## S4 Ta1 (P4/mcc)
PET-OMAD-S (machine-learned potential) results
C44: 42.23 GPa
isotropic Poisson ratio (VRH): 0.174
vL (polycrystal): 4.873 km/s
aggregate shear-wave velocity VS: 3.062 km/s
Debye temperature derived from elastic moduli: 382.1 K

## RhAl3S6 (R-3), +0.8% uniaxial strain along [0001]
DD-RSH-CAM results
theoretical energy gap: 2.1 eV

## NaGaAsH (P3m1)
DFT (PBEsol) results
remark: doubtful: two programs disagree under PBEsol
directionally averaged hole effective mass (harmonic mean): 0.162 mₑ

## Mn2 Sc1 Si2 (I4/mmm), in the DyMn2Si2 lattice
DFT (PBEsol) results
remark: without LO-TO splitting
ω_max(Γ): 431 cm-1

## Al3 Cu3 Se8 Si1 (P-4)
GW (G₀W₀@r2SCAN) results
theoretical energy gap: 2.3 eV

## Ge2 O8 Sc1 Ta1 (I-4)
DFT (PBEsol) results
formation energy from the elements: -2.5 eV per atom

## Nb10CoRh (C2/m)
DFT (PBEsol) results
remark: doubtful: the cell and its end members may not have kept one structure
ΔE_mix vs. Cmmm Nb5Rh and Cmmm Nb5Co: 3.094 meV per atom

## Ga2 Sc1 Y1 Zn2 (P-3m1)
DFT (PBEsol) results
ρλ perpendicular to the c-axis: 12.46 10⁻¹⁶ Ω m²
bulk resistivity × MFP, c direction: 25.07 10⁻¹⁶ Ω m²
isotropic Poisson ratio (VRH): 0.206
vL (polycrystal): 5.285 km/s
aggregate shear-wave velocity VS: 3.214 km/s
Debye temperature derived from elastic moduli: 402.2 K

## Ge4 Mo1 Si4 Ti2 W1 (C222)
PET-OMat-S (machine-learned potential) results
lowest zone-centre optic mode frequency (negative when imaginary): 108.5 cm-1

## K2MgGeO4 (I-4)
optPBE-vdW results
formation energy from the elements: -2.2 eV per atom

## NbMo2SiC4 (P3m1)
hybrid DFT (HSE06) results
density of states within about 0.2 eV of the Fermi energy: 0.099 states/eV per atom

## HgCd3S2Se2 (Pmm2)
DFT (r2SCAN) results
volume: 27 Å³/atom

## Al4 Cd1 Sb4 Te1 (R3m)
mBEEF results
CBM effective mass: 0.19 mₑ

## Cl1 Cs1 O6 Ti1 (P312)
GW (G₀W₀@PBE) results
theoretical energy gap: 3.2 eV

## rock-salt strontium monoxide (Fm-3m), uniaxial strain ε = +0.5% along [110]
DFT (r2SCAN) results
remark: without LO-TO splitting
ω_max(Γ): 220 cm-1
observed: unstrained SrO (Fm-3m): highest zone-centre phonon 224.2 cm⁻¹ (TO mode)

## Au2 In1 Pd1 (P4/mmm)
DFT (r2SCAN) results
density of states within about 0.2 eV of the Fermi energy: 0.410 states/eV per atom
average vF: 7.495 10⁵ m/s
orientationally averaged unscreened plasma frequency: 6.755 eV
in-plane Drude plasma frequency: 7.061 eV
ħω_p,c: 6.095 eV
directionally averaged resistivity–mean free path product: 9.611 10⁻¹⁶ Ω m²

## Al1 B1 N2 (Cm), (001)-plane biaxial strain: -1.5%
MS-B86bl results
theoretical smallest direct gap: 3.855 eV

## Ti1 V4 W1 (F-43m), (001)-plane biaxial strain: -2%
hybrid DFT (HSE06) results
volume: 14 Å³/atom

## Ir5 Ta3 (Amm2)
DFT (r2SCAN) results
theoretical energy gap: 0.0 eV

## ordered Mg0.5Zn0.5O (P-4m2), uniaxial strain ε = -2% along [001]
rigid-ion Morse (force field) results
elastic strain energy: 0.500 meV per atom
uniaxial tensile stress (negative in compression): -0.628 GPa

## Ag1 La1 Sb1 (P-6m2)
DFT (PBEsol) results
remark: without LO-TO splitting
ω_max(Γ): 191 cm-1

## Y2PdRh (P4/mmm)
DFT (r2SCAN) results
density of states within about 0.2 eV of the Fermi energy: 0.599 states/eV per atom
average vF: 5.445 10⁵ m/s
orientationally averaged unscreened plasma frequency: 5.552 eV
ħω_p,c: 5.921 eV
directionally averaged resistivity–mean free path product: 10.94 10⁻¹⁶ Ω m²
ρλ perpendicular to the c-axis: 11.14 10⁻¹⁶ Ω m²

## LaPtAs (I41md), +1.5% biaxial strain in the (110) plane
hybrid DFT (HSE06) results
density of states within about 0.2 eV of the Fermi energy: 0.330 states/eV per atom
elastic strain energy: 5.783 meV per atom
mean biaxial stress (tension positive): 2.669 GPa

## KAgCdSe2 (P2/c)
DFT (PBEsol) results
Debye temperature derived from elastic moduli: 126.2 K